Calculations on Se4Te2TiW2 [P3m1] with rVV10 yield a mean atomic volume of 23.8 Å^3/atom. With DFT-PBEsol, we obtain for CsF6KS [P312] a mean atomic volume of 21.3 Å^3/atom. With MACE-MPA-0 (machine-learned potential), we obtain for CoN3Sr3 [Cmcm] a mean atomic volume of 17.8 Å^3/atom. Calculations on GaS2SbSe [Cm] with DFT-r2SCAN yield a mean atomic volume of 29.6 Å^3/atom. With EAM (force field), we obtain for Al5Au3 [Pmmm] a mean atomic volume of 16.9 Å^3/atom. In experiments on PdSb (P63/mmc), the volume is 20.10 Å³/atom (diffraction). Calculations on sudburyite (PdSb) with DFT-r2SCAN yield a mean atomic volume of 20.6 Å^3/atom. With MACE-MPA-0 (machine-learned potential), we obtain for SrTiH4 [R-3m] a mean atomic volume of 10.7 Å^3/atom. Calculations on GaMgO4Sc [R3m] with MACE-MPA-0 (machine-learned potential) yield a mean atomic volume of 11.6 Å^3/atom. In experiments on MnNi2Sb (Fm-3m), the volume is 13.50 Å³/atom (diffraction). With DFT-PBEsol, we obtain for MnNi2Sb [Pm-3m] a mean atomic volume of 13.8 Å^3/atom. Calculations on MoPt4 [I4/m] ((001) in-plane biaxial strain of +2.4%) with DFT-r2SCAN yield a mean atomic volume of 15.5 Å^3/atom. Calculations on CoMoTiW [Imm2] with DFT-PBEsol yield a mean atomic volume of 14.3 Å^3/atom. Calculations on Mn3TaV2 [P4/mmm] with MACE-MPA-0 (machine-learned potential) yield a mean atomic volume of 12.8 Å^3/atom. With DFT-PBEsol, we obtain for YNiCuZn [R3m] (+1% uniaxial strain along [11-20]) a mean atomic volume of 16.5 Å^3/atom. Calculations on Co2GaZr Heusler alloy with PET-OMat-S (machine-learned potential) yield a mean atomic volume of 13.9 Å^3/atom. With PET-OMat-S+D3(BJ) (machine-learned potential), we obtain for Al4AsSb3 [Fmm2] a mean atomic volume of 27.4 Å^3/atom. Experiment gives W (Im-3m) a volume of 15.85 Å³/atom (298 K, diffraction). With DFT-PBEsol, we obtain for W [Fm-3m] a mean atomic volume of 16.0 Å^3/atom.